When unstrained SiO2 (P3221) is measured, the volume is 12.55 Å³/atom (diffraction). Within non-SCC DFTB (tight binding), alpha-quartz SiO2 (P3221) (+0.75% biaxial strain in the (11-20) plane) is found to have an average volume per atom of 12.5 Å^3/atom.
In experiments on InP (F-43m), the volume is 25.41 Å³/atom (diffraction). Within DFT (r2SCAN), zinc-blende InP (F-43m) is found to have an average volume per atom of 25.7 Å^3/atom.
Nb₃NiAl₂C (niobium nickel aluminum carbide) (Fd3̄m, #227) was studied in DFT (PBE), where its average volume per atom equals 14.3 Å^3/atom.
ordered Ga₀.₅Al₀.₅As (Cm, #8) (ε_[100] = +0.8%, uniaxial) was studied in MACE-MPA-0+D3(BJ) (machine-learned potential), where its average volume per atom equals 22.9 Å^3/atom.
Sr₂RuHfO₆ (strontium ruthenium hafnium oxide) (P4/mmm, #123) was studied in MACE-MPA-0 (machine-learned potential), where its average volume per atom equals 13.5 Å^3/atom.
ordered Cd₀.₅Hg₀.₅Se₀.₅Te₀.₅ (Pmm2, #25) (-3% (001) biaxial strain) was studied in PBEsol+SOC, where its average volume per atom equals 30.8 Å^3/atom.
Within r2SCAN+rVV10, ordered Si₀.₅Ge₀.₅ (R3m, #160) is found to have an average volume per atom of 21.3 Å^3/atom.
SbPbBiO6 (P312) was studied in MACE-MPA-0 (machine-learned potential), where its average volume per atom equals 16.1 Å^3/atom.